## Cu(O2)F3 [No. 10]
HSE06 hybrid DFT results
calculated minimum vertical gap between the valence and conduction bands: 0.88 eV

## WNiB2 [Pnma]
r2SCAN meta-GGA results
C_abs/V of a small sphere in water (400–700 nm): 13 μm²/μm³
C_abs/V of a small sphere in water (700–1350 nm): 4.2 μm²/μm³

## intermetallic Y2IrCuGa4 [No. 38]
r2SCAN meta-GGA results
real part of the dielectric constant at a wavelength of 633 nm: 1.8
imaginary relative permittivity (2nk) at 633 nm: 21

## intermetallic SrIr2In9 [No. 191]
r2SCAN meta-GGA results
hyperbolic spectral bandwidth Δ(ħω): 0.00 eV
mean ε2 over 800–2500 nm (interband only, no Drude term): 28

## BaTeO3 [P21/c]
r2SCAN+rVV10 results
m*h (26° off [101]): 4.4 mₑ
hole mass along the b-axis: 4.8 mₑ
m*h (7° off [10−1]): 21 mₑ

## silver gold selenide (AgAuSe2) [No. 12]
r2SCAN meta-GGA results
mean Bader basin volume V_Bader of Ag: 21.3 Å^3
mean Bader basin volume V_Bader of Au: 22.8 Å^3
mean Bader basin volume V_Bader of Se: 24.4 Å^3

## lithium yttrium platinum germanide (LiYPtGe2) [No. 119]
r2SCAN meta-GGA results
mean Bader basin volume V_Bader of Li: 3.1 Å^3
mean Bader basin volume V_Bader of Y: 16.0 Å^3
mean Bader basin volume V_Bader of Pt: 25.8 Å^3
mean Bader basin volume V_Bader of Ge: 21.7 Å^3

## strontium rhodium platinum boride (Sr2Rh4PtB4) [No. 69]
r2SCAN meta-GGA results
real part of the dielectric constant at a wavelength of 633 nm: -2.9
imaginary relative permittivity (2nk) at 633 nm: 18

## 3R-MoSe2 [No. 160]
GW (G0W0 from r2SCAN) results
calculated minimum vertical gap between the valence and conduction bands: 1.81 eV
Z(VBM): 0.74
Z factor at the conduction band edge: 0.75
bandgap calculated with spin–orbit coupling (SOC): 1.25 eV
calculated spin-orbit-corrected direct band-gap energy: 1.70 eV
lab value: MoSe2 (2H, P63/mmc): smallest direct gap = 1.69 eV (single crystal, 77 K, A exciton series limit, E perpendicular to c, exciton absorption series); MoSe2 (3-layer polytype, R3m): optical gap = 1.4 eV (nanostructure, 2 layers, 4 K, photoluminescence)

## La4BiSb2P [P2/m]
r2SCAN+rVV10 results
normalized first moment of the occupied P 3p projected density of states about EF: -1.86 eV

## ordered Cs0.5Rb0.5CoBr4 [No. 2]
r2SCAN+U+rVV10 results
mean Bader basin volume V_Bader of Cs: 38.9 Å^3
mean Bader basin volume V_Bader of Rb: 30.4 Å^3
mean Bader basin volume V_Bader of Co: 12.6 Å^3
mean Bader basin volume V_Bader of Br: 40.9 Å^3

## lanthanum nickel ruthenium silicide (La4Ni3RuSi4) [No. 115]
r2SCAN meta-GGA results
elastic constant C11: 134 GPa
elastic constant C12: 26.1 GPa
elastic constant C13: 39.5 GPa
elastic constant C33: 51.2 GPa
elastic constant C44: 20.4 GPa
elastic constant C66: 49.5 GPa

## C9H18O5 [P21]
r2SCAN+SOC results
r2SCAN gap with SOC: 5.67 eV

## YScZr2N4 [Imma]
r2SCAN meta-GGA results
bulk elastic modulus: 225 GPa

## lanthanum ruthenium silicide (La2Ru12Si7) [No. 174]
r2SCAN meta-GGA results
bulk resistivity times mean free path along the axis where the product is largest: 40.8 ×10⁻¹⁶ Ω m²

## intermetallic Y2Pt4AlSn3 [No. 115]
r2SCAN meta-GGA results
density of states at the Fermi level: 0.50 per eV per atom

## intermetallic Mn2FePt8 [No. 12]
r2SCAN meta-GGA results
density of states at the Fermi level: 0.78 per eV per atom

## cesium strontium protactinium sulfide (Cs3Sr2PaS6) [No. 12]
r2SCAN+SOC results
spin splitting ΔEVB: 0.00 meV
linear spin-splitting coefficient for holes: 0.00 eV Å
magnitude of the conduction-band spin splitting: 0.00 meV
conduction band spin splitting parameter αc: 0.00 eV Å

## intermetallic Ca2CuZn3 [No. 69]
r2SCAN meta-GGA results
shortest Cu–Zn bond length: 2.47 angstrom
shortest Ca–Zn bond length: 3.15 angstrom

## beryllium platinum fluoride (BePtF6) [No. 148]
r2SCAN+SOC results
r2SCAN gap with SOC: 2.76 eV

## Ca2La3YTe6 [C2/m]
r2SCAN+rVV10 results
atomic volume: 32.1 Å³ per atom

## intermetallic Co3Ni3Cu [No. 176]
r2SCAN meta-GGA results
bulk resistivity times mean free path along the axis where the product is largest: 10.6 ×10⁻¹⁶ Ω m²
spin polarisation of the current: 86 %

## sodium zirconium vanadium oxide (NaZr2V3O12) [No. 167]
r2SCAN meta-GGA results
electron effective mass in the ab plane: 2.9 mₑ
electron mass parallel to the c-axis: 3.0 mₑ

## GaPOSe3 [No. 1]
r2SCAN meta-GGA results
electron occupation of the 2p subshell per oxygen atom: 4.9
band center ε_2p − E_VBM of occupied O states: -4.77 eV
electron occupation of the 4p subshell per selenium atom: 4.3
band center ε_4p − E_VBM of occupied Se states: -2.19 eV

## Y3Mg3Rh2Pt [P-62m]
r2SCAN meta-GGA results
450 nm reflectance: 56 %
550 nm reflectance: 56 %
633 nm reflectance: 60 %
650 nm reflectance: 61 %

## intermetallic Y4FeAg [No. 15]
r2SCAN meta-GGA results
Vzz(Fe): -2.05 ×10²¹ V/m²
asymmetry parameter of the electric field gradient at Fe: 0.11
Vzz(Ag): -5.64 ×10²¹ V/m²
asymmetry parameter of the electric field gradient at Ag: 0.35

## PuPt3 [Pm-3m]
r2SCAN meta-GGA results
real part of the dielectric constant at a wavelength of 633 nm: 29
imaginary relative permittivity (2nk) at 633 nm: 26

## intermetallic Sr2Ag5Ga2 [No. 123]
r2SCAN meta-GGA results
electron occupation of the 4d subshell per silver atom: 9.8
normalized first moment of the occupied Ag 4d projected density of states about EF: -5.13 eV
electron occupation of the 4s subshell per gallium atom: 1.4
normalized first moment of the occupied Ga 4s projected density of states about EF: -6.57 eV
electron occupation of the 4p subshell per gallium atom: 2.9
normalized first moment of the occupied Ga 4p projected density of states about EF: -2.48 eV

## FeRh2Pt [I-4m2]
r2SCAN meta-GGA results
density of states at the Fermi level: 0.94 per eV per atom

## Li7US6 [R3]
r2SCAN meta-GGA results
largest local spin moment inside an integration sphere: 1.18 μB

## Ca3Y4Te8 [C2/m]
r2SCAN+rVV10 results
ωp: 3.11 eV
rms band velocity at the Fermi level: 6.74 ×10⁵ m/s
figure of merit ρ0λ: 34.4 ×10⁻¹⁶ Ω m²
minimum plasma frequency: 2.91 eV
ħω_p (max): 3.24 eV
ρλ product along the best axis: 32.5 ×10⁻¹⁶ Ω m²

## sodium bismuth copper oxide (NaBiCu2O4) [No. 129]
r2SCAN meta-GGA results
atomic volume: 13.9 Å³ per atom